{"compound": "RbCrVCl₆", "space_group": "P3̄1c, #163", "system": "(0001) biaxial strain, ε = +1%", "method": "HSE", "net moment [μB/atom]": 0.7}
{"compound": "MoSn₃S₈", "space_group": "P3m1, #156", "method": "HSE", "density of states within about 0.4 eV of the Fermi level [states/eV per atom]": 0.110}
{"compound": "TaTiW₂Co₈", "space_group": "P3m1, #156", "method": "BEEF-vdW", "volume [Å³/atom]": 12}
{"compound": "In3Pt2Ga4", "space_group": "C2/m", "system": "on the lattice of Mg3Pt2Ga4", "method": "r²SCAN", "mean distance to the nearest neighbour [Å]": 2.617, "mean distance from the In site to its 14 nearest neighbours [Å]": 2.967}
{"compound": "Mn₁₄FeAl", "space_group": "Amm2, #38", "method": "r²SCAN", "remark": "doubtful", "energy of formation [eV/atom]": 0.1}
{"compound": "Cs₂TeO₂F₄", "space_group": "I4/mmm, #139", "system": "pressure: 1 GPa", "method": "HSE06+BSE", "binding energy of the lowest direct exciton [eV]": 2.963, "energy of the lowest bright exciton [eV]": 2.974}
{"compound": "ordered Mg₂Ir₂GaSi₀.₅Ge₀.₅", "space_group": "I4mm, #107", "method": "PET-OMat-S (machine-learned potential)", "shear modulus (Hill average) [GPa]": 48.46, "Young's modulus (Hill average) [GPa]": 126.5, "elastic constant C11 [GPa]": 206.8, "elastic constant C12 [GPa]": 54.07, "elastic constant C13 [GPa]": 68.75, "elastic constant C33 [GPa]": 178.3}
{"compound": "Na₂UF₆", "space_group": "Immm, #71", "method": "r2SCAN+SOC", "largest spin moment on one atom [μB]": 1.920, "largest orbital moment on one atom, in size [μB]": 0.944}
{"compound": "WPdNi₂Ge₂", "space_group": "P4mm, #99", "method": "r²SCAN", "volume [Å³/atom]": 14}
{"compound": "Hf2TiNi4Ge4", "space_group": "Immm", "system": "+1.6% uniaxial strain along [010]", "method": "r²SCAN", "volume [Å³/atom]": 15}
{"compound": "C₂H₆Cl₂SSe", "space_group": "P2₁, #4", "method": "GGA-PBEsol", "remark": "doubtful: it includes the strain energy of another functional's geometry", "energy of formation [eV/atom]": -0.3}
{"compound": "ordered Mg₀.₅Hg₀.₅S₀.₂₅Se₀.₇₅", "space_group": "R3m, #160", "system": "-1.5% axial strain in the [11̄00] direction", "method": "HSE", "theoretical smallest direct gap [eV]": 0.899, "energy relative to the unstrained cell [meV/atom]": 0.700, "uniaxial stress, positive in tension [GPa]": -0.712}
{"compound": "CuIn₄AlO₈", "space_group": "F4̄3m, #216", "method": "GGA-PBEsol", "density of states within about 0.4 eV of the Fermi level [states/eV per atom]": 0.425, "largest spin moment on one atom [μB]": 0.183}
{"compound": "Ta₅Pd₂", "space_group": "I4/mmm, #139", "method": "MS1", "density of states within about 0.2 eV of the Fermi level [states/eV per atom]": 0.821}
{"compound": "Ti₂Sn", "space_group": "P6₃/mmc, #194", "system": "+3% axial strain in the [112̄0] direction", "method": "DFT-LDA", "density of states within about 0.2 eV of the Fermi level [states/eV per atom]": 0.723}
{"compound": "C₁₀H₆Te₂", "space_group": "P1̄, #2", "system": "(001) biaxial strain, ε = -1.2%", "method": "rVV10", "volume [Å³/atom]": 12, "measured": "unstrained C10H6Te2 (P-1): volume 13.11 Å³/atom (298 K, diffraction)"}